- Pt$_{2}$V$_{2}$S$_{6}$TeSe [P1]: HSE06+D3(BJ) magnetic moment per atom 0.17 μ_B/atom
- FeTa2TeS5 [Cm]: rVV10 magnetic moment per atom 0.23 μ_B/atom
- Pb$_{2}$GaNiO$_{6}$ [R3]: TM magnetic moment per atom 0.21 μ_B/atom
- MnCr2TiSe6 [R3]: HSE06 magnetic moment per atom 0.10 μ_B/atom
- UAsTe [P4/nmm]: LDA magnetic moment per atom 0.72 μ_B/atom [observed: UAsTe (I4/mmm): saturation moment per atom = 0.43 μB (magnetization)]
- ReCl$_{6}$ [P-31m], +2% biaxial strain in the (0001) plane: PBEsol+SOC magnetic moment per atom 0.11 μ_B/atom
- Co$_{2}$CrGe [Fm-3m]: PBEsol+SOC magnetic moment per atom 1.00 μ_B/atom
- Cs2RhF5 [P4/mmm]: HSE06 magnetic moment per atom 0.00 μ_B/atom